DFT results

crystal; symmetry; case; functional; volume [Å³ per atom]; experiment
Ga2B2AsSb3; Pm; -; DFT-PBEsol; 21.5; -
Sn3S2Se; Immm; -2% biaxial strain in the (100) plane; PET-OMAD-S (machine-learned potential); 24.0; -
NiCoW2; Fm-3m; at 6 GPa; PET-OMat-S (machine-learned potential); 13.1; -
NiTiSi3; Cmmm; -; DFT-PBE; 14.4; -
hcp Ni; -; -; DFT-PBEsol; 10.4; Ni (Fm-3m): volume 10.94 Å³/atom (diffraction)
h-BN; -; at 0.5 GPa; r2SCAN+rVV10; 8.7; BN (P63/mmc) at ambient pressure: volume 9.04 Å³/atom (diffraction)
ordered Si0.25Ge0.75; P-4m2; -2% biaxial strain in the (001) plane; DFT-PBEsol; 21.5; -
WTiO5; Amm2; -2.4% biaxial strain in the (001) plane; PET-OMat-S (machine-learned potential); 13.0; -
tetragonal BaTiO3; P4mm; -; DFT-PBE; 13.4; volume 12.81 Å³/atom (298 K, diffraction)
Sn2SeTe; Cm; -; PET-OMat-S (machine-learned potential); 30.7; -
Si3C2; Imm2; at 5 GPa; PET-MAD-S 1.6 (machine-learned potential); 11.4; -
ordered In0.75Ga0.25Sb0.25As0.75; Pmm2; -; MACE-MPA-0 (machine-learned potential); 29.8; -
ordered InP0.25As0.5Sb0.25; Pm; -; DFT (LDA); 28.2; -
rock-salt InSe; -; -; DFT-PBE; 26.0; -
AlCuNi; Imm2; -; PET-OMat-S (machine-learned potential); 12.1; -
Bi2InGaO6; P-6m2; -; DFT-PBEsol; 14.4; -